Simulation summary

Experiment gives unstrained Pt5Se4 (P21/c) a volume of 18.35 Å³/atom (diffraction). We ran DFT (PBEsol) on monoclinic Pt₅Se₄ (P2₁/c, monoclinic) ((001) in-plane biaxial strain of -3%) and found that its mean atomic volume is 17.8 Å3/atom.
When GaN (P63mc) is measured, the band gap is 3.45 eV (wurtzite, 298 K). We ran HSE06@PBE on wurtzite GaN (P6₃mc, hexagonal) and found that its calculated minimum direct energy gap is 2.940 eV.